| formula | symmetry | system | theory | result | measured |
|---|---|---|---|---|---|
| Ca$_{2}$MgH$_{4}$P$_{2}$O$_{10}$ | P-1, triclinic | - | DFT (PBEsol) | cell parameter a 5.442 angstrom; lattice parameter b 5.704 angstrom; lattice constant c 6.782 angstrom; ρ$_{calc}$ 2.983 g/cc; ⟨d$_{NN}$⟩ 1.485 angstrom; min. Ca–1NN distance 2.361 angstrom | a = 5.734, b = 6.78, c = 5.441 Å (single crystal, single-crystal diffractometry, on the paper's own axes), density 2.955 g/cm³ (collinsite, single crystal, calculated from X-ray cell) |
| ordered SnS$_{1.5}$Se$_{0.5}$ | Imm2, orthorhombic | +2.4% uniaxial strain along [100] | r2SCAN meta-GGA | cell parameter a 7.603 angstrom; lattice parameter b 7.526 angstrom; lattice constant c 10.43 angstrom; ρ$_{calc}$ 4.592 g/cc; ⟨d$_{NN}$⟩ 2.592 angstrom; min. Sn–1NN distance 2.565 angstrom | - |
| ordered Hg$_{0.5}$Zn$_{0.5}$Se$_{0.5}$Te$_{0.5}$ | R3m, rhombohedral | -2% uniaxial strain along [0001] | DFT (PBE) | cell parameter a 4.428 angstrom; lattice constant c 21.03 angstrom; ρ$_{calc}$ 6.591 g/cc; ⟨d$_{NN}$⟩ 2.578 angstrom; min. Hg–1NN distance 2.714 angstrom; longest Hg bond length in the first coordination shell 2.826 angstrom | - |
| TiTaWVC$_{2}$ | Pm, monoclinic | +0.75% uniaxial strain along [100] | r2SCAN meta-GGA | cell parameter a 5.247 angstrom; lattice parameter b 3.021 angstrom; lattice constant c 9.494 angstrom; ρ$_{calc}$ 10.76 g/cc; ⟨d$_{NN}$⟩ 2.101 angstrom; min. V–1NN distance 2.065 angstrom | - |
| ordered Sn$_{0.5}$Ge$_{0.5}$Te | P4/mmm, tetragonal | - | DFT (PBE) | cell parameter a 4.395 angstrom; lattice constant c 6.218 angstrom; ρ$_{calc}$ 6.175 g/cc; ⟨d$_{NN}$⟩ 3.108 angstrom | - |
| WCoNiSi$_{6}$ | P3m1, trigonal | at 2.5 GPa | DFT (PBE) | cell parameter a 3.703 angstrom; lattice constant c 10.48 angstrom; ρ$_{calc}$ 6.270 g/cc; ⟨d$_{NN}$⟩ 2.314 angstrom; W-site bond length averaged over the 8 nearest neighbours 2.584 angstrom | - |
| Pb3Se2Te | P-3m1 | +1.5% biaxial strain in the (0001) plane | DFT (PBEsol) | cell parameter a 4.456 angstrom; lattice constant c 10.58 angstrom; ρ$_{calc}$ 8.277 g/cc; ⟨d$_{NN}$⟩ 3.097 angstrom; min. Se–1NN distance 3.074 angstrom; longest Se bond length in the first coordination shell 3.079 angstrom | - |
| ordered In$_{0.5}$Ga$_{0.5}$Sb | P3m1, trigonal | -2% uniaxial strain along [1-100] | DFT (PBE) | cell parameter a 4.472 angstrom; lattice constant c 7.501 angstrom; ρ$_{calc}$ 5.400 g/cc; ⟨d$_{NN}$⟩ 2.732 angstrom; min. In–1NN distance 2.806 angstrom; longest In bond length in the first coordination shell 2.871 angstrom | - |
| BaCo$_{2}$AsPO$_{8}$ | R3, rhombohedral | -3% biaxial strain in the (0001) plane | DFT (PBE) | cell parameter a 4.756 angstrom; lattice constant c 25.46 angstrom; ρ$_{calc}$ 4.885 g/cc; ⟨d$_{NN}$⟩ 1.791 angstrom; min. Co–1NN distance 2.042 angstrom; longest Co bond length in the first coordination shell 2.098 angstrom | - |
| aluminium nitride | F-43m, cubic | - | DFT (PBE) | cell parameter a 4.403 angstrom; ρ$_{calc}$ 3.190 g/cc; ⟨d$_{NN}$⟩ 1.906 angstrom; d$_{min}$(Al–any atom) 1.906 angstrom | a = 4.373 Å (zincblende); AlN (2H, P63mc): density 3.26 g/cm³ |
| In2GaAl2N5 | R3m | - | DFT (PBEsol) | cell parameter a 3.277 angstrom; lattice constant c 40.59 angstrom; ρ$_{calc}$ 5.587 g/cc; ⟨d$_{NN}$⟩ 1.944 angstrom | - |
| Pd$_{3}$Ni$_{5}$Si$_{8}$ | Pm, monoclinic | +1.5% biaxial strain in the (010) plane | DFT (PBE) | cell parameter a 8.032 angstrom; lattice parameter b 3.323 angstrom; lattice constant c 8.062 angstrom; ρ$_{calc}$ 6.489 g/cc; ⟨d$_{NN}$⟩ 2.339 angstrom; min. Si–1NN distance 2.285 angstrom | - |
| Hf$_{4}$Zr$_{6}$Cr$_{3}$Ge | P6$_{3}$/mmc, hexagonal | - | DFT (PBE) | cell parameter a 8.719 angstrom; lattice constant c 8.604 angstrom | - |
| β-pyrochlore CsOs$_{2}$O$_{6}$ | - | - | DFT (PBEsol) | cell parameter a 10.17 angstrom; ρ$_{calc}$ 7.688 g/cc; ⟨d$_{NN}$⟩ 2.052 angstrom | a = 10.149 Å (β-pyrochlore) |
| zirconium(IV) chloride | P2/c, monoclinic | - | r²SCAN+D3(BJ) | cell parameter a 6.312 angstrom; lattice parameter b 7.351 angstrom; lattice constant c 6.220 angstrom; ρ$_{calc}$ 2.837 g/cc; ⟨d$_{NN}$⟩ 2.393 angstrom; lattice parameter β (conventional cell) 109.1 ° | a = 6.361, b = 7.407, c = 6.256 Å (X-ray diffraction, on the paper's own axes), density 2.8 g/cm³ (specific gravity) |
| RbFeW2O8 | P-3m1 | - | PBE+U | cell parameter a 5.822 angstrom; lattice constant c 7.767 angstrom | - |
| NiAs-type PtSb | P6$_{3}$/mmc, hexagonal | +2% biaxial strain in the (0001) plane | r2SCAN meta-GGA | cell parameter a 4.259 angstrom; lattice constant c 5.446 angstrom; ρ$_{calc}$ 12.30 g/cc; ⟨d$_{NN}$⟩ 2.767 angstrom; min. Sb–1NN distance 2.811 angstrom; longest Sb bond length in the first coordination shell 2.811 angstrom | unstrained PtSb (P63/mmc): a = 4.126, c = 5.481 Å (diffraction) |
| CdCO | I212121 | - | DFT (PBEsol) | cell parameter a 3.726 angstrom; lattice constant c 8.641 angstrom; ρ$_{calc}$ 4.503 g/cc; ⟨d$_{NN}$⟩ 1.678 angstrom; min. C–1NN distance 1.429 angstrom; longest C bond length in the first coordination shell 1.429 angstrom | - |
| BiSbSeTe2 | - | sheet | DFT (PBE) | cell parameter a 4.284 angstrom; lattice parameter b 7.441 angstrom; ⟨d$_{NN}$⟩ 2.994 angstrom; separation of the outermost nuclei along the surface normal 7.205 angstrom | - |
| Heusler TiFe$_{2}$Sn | Fm-3m, cubic | - | DFT (PBEsol) | cell parameter a 5.959 angstrom; ρ$_{calc}$ 8.737 g/cc; ⟨d$_{NN}$⟩ 2.580 angstrom; min. Sn–1NN distance 2.580 angstrom; longest Sn bond length in the first coordination shell 2.580 angstrom | a = 6.063 Å (powder, 295 K) |
| HfVNb$_{2}$N$_{4}$ | P2/m, monoclinic | - | DFT-LDA | cell parameter a 5.254 angstrom; lattice parameter b 3.058 angstrom; lattice constant c 5.325 angstrom; ρ$_{calc}$ 9.705 g/cc; ⟨d$_{NN}$⟩ 2.134 angstrom; lattice parameter β (conventional cell) 109.5 ° | - |
| Hg$_{2}$BiCl | R3m, rhombohedral | - | DFT (PBE) | cell parameter a 4.966 angstrom; lattice constant c 21.42 angstrom; ρ$_{calc}$ 7.028 g/cc; ⟨d$_{NN}$⟩ 2.887 angstrom; min. Cl–1NN distance 3.026 angstrom; longest Cl bond length in the first coordination shell 3.084 angstrom | - |
| Pb$_{5}$CdTe$_{6}$ | C2/m, monoclinic | +4.5% uniaxial strain along [010] | DFT (PBE) | cell parameter a 23.37 angstrom; lattice parameter b 4.803 angstrom; lattice constant c 7.869 angstrom; ρ$_{calc}$ 7.602 g/cc; ⟨d$_{NN}$⟩ 3.175 angstrom; min. Cd–1NN distance 3.046 angstrom | - |
| KV$_{4}$Mn$_{3}$O$_{12}$ | P1, triclinic | - | PBE+U | cell parameter a 6.490 angstrom; lattice parameter b 6.528 angstrom; lattice constant c 6.540 angstrom | - |
| SnPbSi$_{2}$Ge$_{4}$ | I-4, tetragonal | -1% biaxial strain in the (001) plane | r2SCAN meta-GGA | cell parameter a 5.825 angstrom; lattice constant c 11.73 angstrom; ρ$_{calc}$ 5.612 g/cc; ⟨d$_{NN}$⟩ 2.468 angstrom; min. Si–1NN distance 2.400 angstrom; longest Si bond length in the first coordination shell 2.408 angstrom | - |
| Ti$_{2}$Cr$_{2}$FeSb$_{2}$ | I4/m, tetragonal | - | DFT (PBE) | cell parameter a 10.10 angstrom; lattice constant c 4.658 angstrom | - |
| SrCaTi2O6 | Cmcm | - | DFT (PBEsol) | cell parameter a 7.683 angstrom; lattice parameter b 7.713 angstrom; lattice constant c 7.713 angstrom; ρ$_{calc}$ 4.642 g/cc; ⟨d$_{NN}$⟩ 2.056 angstrom | - |
| NbRuCoAl | P4mm | +2% uniaxial strain along [001] | DFT (PBEsol) | cell parameter a 3.039 angstrom; lattice constant c 5.926 angstrom; ρ$_{calc}$ 8.494 g/cc; ⟨d$_{NN}$⟩ 2.586 angstrom; min. Ru–1NN distance 2.612 angstrom; longest Ru bond length in the first coordination shell 3.039 angstrom | - |
| wurtzite cadmium(II) telluride | P6$_{3}$mc, hexagonal | -1% biaxial strain in the (0001) plane | DFT (PBE) | cell parameter a 4.629 angstrom; lattice constant c 7.722 angstrom; ρ$_{calc}$ 5.563 g/cc; ⟨d$_{NN}$⟩ 2.852 angstrom; min. Te–1NN distance 2.852 angstrom; longest Te bond length in the first coordination shell 2.866 angstrom | unstrained CdTe (wurtzite, P63mc): a = 4.57, c = 7.47 Å (298 K), density 5.9 g/cm³ (300 K) |
| sodium zinc orthosilicate | Pc, monoclinic | - | r2SCAN meta-GGA | cell parameter a 5.229 angstrom; lattice parameter b 5.445 angstrom; lattice constant c 8.726 angstrom; ρ$_{calc}$ 3.390 g/cc; ⟨d$_{NN}$⟩ 1.834 angstrom; lattice parameter β (conventional cell) 126.7 ° | a = 5.24 Å (diffraction, on the paper's own axes), density 3.4 g/cm³ (single crystal) |
| ordered Sn$_{0.5}$Ge$_{0.5}$S$_{0.25}$Se$_{0.75}$ | Pm, monoclinic | at 2 GPa | rev-vdW-DF2 | cell parameter a 4.344 angstrom; lattice parameter b 3.952 angstrom; lattice constant c 10.92 angstrom; ρ$_{calc}$ 5.771 g/cc; ⟨d$_{NN}$⟩ 2.632 angstrom | - |
| ZrGeSi | C2/c | - | DFT (PBEsol) | cell parameter a 5.140 angstrom; lattice parameter b 8.752 angstrom; lattice constant c 5.195 angstrom; ρ$_{calc}$ 6.278 g/cc; ⟨d$_{NN}$⟩ 2.681 angstrom; lattice parameter β (conventional cell) 119.6 ° | - |